We ran GFN1-xTB (tight binding) on ZrSSe (space group P3m1) (on the lattice of MoSSe) (remark: doubtful: it relaxed to a cell whose proportions differ from the given one's by over 8%) and found that its theoretical bandgap energy is 0.25 eV. Experiment gives ZrSSe (P-3m1) a band gap of 1.46 eV (single crystal, n-type, approximate).
We ran HSE06@PBE on Zn6S2Se3Te (space group P3m1) (+3% shear strain between [0001] and [1-100]) and found that its theoretical bandgap energy is 1.16 eV.
When GeNi2Pd2Si3 (space group Pm, No. 6) (-3.6% biaxial strain in the (010) plane, other dimensions held) is calculated with DFT-r2SCAN, the theoretical bandgap energy is 0.00 eV.
When B2N3Sc (space group C2/m, No. 12) (on the lattice of AlB2N3) is calculated with r2SCAN+rVV10, the theoretical bandgap energy is 1.73 eV.
When Ga2GeSnTi2 (space group P4mm, No. 99) is calculated with revPBE, the theoretical bandgap energy is 0.00 eV.
We ran DFT-r2SCAN on MoN2W (space group P63/mmc, No. 194) (+1.5% uniaxial strain along [0001]) and found that its theoretical bandgap energy is 0.00 eV.
We ran DFT (LDA) on Mo3O12W (space group Pm, No. 6) and found that its theoretical bandgap energy is 1.27 eV.
We ran PW91 on BrNa (space group Pm-3m, No. 221) (on the lattice of NaCl) and found that its theoretical bandgap energy is 3.50 eV. Measurements on unstrained BrNa (NaCl structure, Fm-3m) find a band gap of 7.5 eV (approximate value).
We ran GW (G0W0@PBE) on Al2HfO6Pb (space group P4/mmm, No. 123) and found that its theoretical bandgap energy is 3.34 eV.
When B2NAs (space group Pm) (+1.5% shear strain between [001] and [010]) is calculated with DFT-r2SCAN, the theoretical bandgap energy is 0.00 eV.
When Cl6Rb2Sn (space group Fm-3m, No. 225) is calculated with DFT-r2SCAN, the theoretical bandgap energy is 2.89 eV. In the lab, it shows an optical gap of 4.42 eV (powder, diffuse reflectance).
We ran DFT (LDA) on ClPZr (space group P3m1, No. 156) (+0.8% biaxial strain in the (0001) plane) and found that its theoretical bandgap energy is 1.70 eV.